Computed values

AuSn2 in I4/mmm
functional: GGA-PBEsol
V/N: 23.0 Å³ per atom
experimental value: AuSn2 (Pbca): volume = 23.72 Å³/atom (diffraction)

Au3Bi2PtSn2 in P3m1, pressurized to 1 GPa
functional: GGA-PBE
V/N: 24.3 Å³ per atom

simple cubic bismuth in Pm-3m
functional: r2SCAN meta-GGA
V/N: 34.5 Å³ per atom
experimental value: Bi (R-3m): volume = 34.99 Å³/atom (4 K, diffraction)

Ga4TeSeS2 in P3m1, -3.6% biaxial strain in the (0001) plane
functional: PET-OMAD-S+D3(BJ) (machine-learned potential)
V/N: 21.4 Å³ per atom